Calculated properties

LiCrSi2O6 [C2/c]
functional: PBE+U
lattice constant a: 9.703 Å
lattice constant b: 8.754 Å
lattice constant c: 5.352 Å
β of the conventional cell: 110.5 °

ordered W0.75Mo0.25S2 [P-6m2]
functional: PBE+D3(BJ)
lattice constant a: 3.152 Å
lattice constant c: 24.22 Å
density: 7.203 g/cm³
mean distance to the nearest neighbour: 2.406 Å
shortest distance from W to its first shell of neighbours: 2.407 Å
longest distance from W to its first shell of neighbours: 2.407 Å

Ta2NbRu3 [P4/mmm], (001) plane strained biaxially by -1%
functional: DFT (PBE)
lattice constant a: 3.043 Å
lattice constant c: 10.33 Å
density: 13.16 g/cm³
mean distance to the nearest neighbour: 2.709 Å
shortest distance from Nb to its first shell of neighbours: 2.861 Å
longest distance from Nb to its first shell of neighbours: 3.451 Å

CuPt-ordered InGaP2 [R3m], at 0.5 GPa
functional: DFT (PBEsol)
lattice constant a: 3.989 Å
lattice constant c: 19.64 Å
density: 4.537 g/cm³
mean distance to the nearest neighbour: 2.397 Å
shortest distance from P to its first shell of neighbours: 2.343 Å
longest distance from P to its first shell of neighbours: 2.536 Å

AuIn2 [R3m]
functional: DFT (PBE)
lattice constant a: 3.692 Å
lattice constant c: 18.99 Å
density: 9.478 g/cm³
mean distance to the nearest neighbour: 2.877 Å
experiment: AuIn2 (Fm-3m): density = 10.3 g/cm³

PbSiAs2, atomically thin sheet
functional: DFT (PBEsol)
lattice constant a: 3.882 Å
mean distance to the nearest neighbour: 2.452 Å
height between the outermost atoms: 4.848 Å

Mg5ZnO6 [C2/m], +1.2% biaxial strain in the (001) plane
functional: DFT (PBEsol)
lattice constant a: 15.69 Å
lattice constant b: 3.022 Å
lattice constant c: 5.144 Å
density: 4.100 g/cm³
mean distance to the nearest neighbour: 2.090 Å
shortest distance from Mg to its first shell of neighbours: 2.086 Å

TmNiSn [Pnma]
functional: DFT (PBE)
lattice constant a: 7.029 Å
lattice constant b: 4.425 Å
lattice constant c: 7.648 Å
experiment: a = 7, b = 4.414, c = 7.621 Å (X-ray powder diffraction, on the paper's own axes)

ZnSiAsSb [R3m], (0001) plane strained biaxially by +0.5%
functional: DFT (PBE)
lattice constant a: 4.192 Å
lattice constant c: 20.36 Å
density: 4.664 g/cm³
mean distance to the nearest neighbour: 2.530 Å
shortest distance from As to its first shell of neighbours: 2.501 Å
longest distance from As to its first shell of neighbours: 2.571 Å

In3PAs2 [Pmm2]
functional: r2SCAN meta-GGA
lattice constant a: 4.273 Å
lattice constant b: 12.82 Å
lattice constant c: 6.031 Å
density: 5.278 g/cm³
mean distance to the nearest neighbour: 2.598 Å
shortest distance from P to its first shell of neighbours: 2.569 Å

Mg4TbNi [P-62m]
functional: DFT (PBE)
lattice constant a: 10.11 Å
lattice constant c: 4.335 Å

Pt2Co2GeSi3 [Pm]
functional: DFT (PBEsol)
lattice constant a: 5.290 Å
lattice constant b: 3.447 Å
lattice constant c: 5.923 Å
density: 10.22 g/cm³
mean distance to the nearest neighbour: 2.346 Å
β of the conventional cell: 90.28 °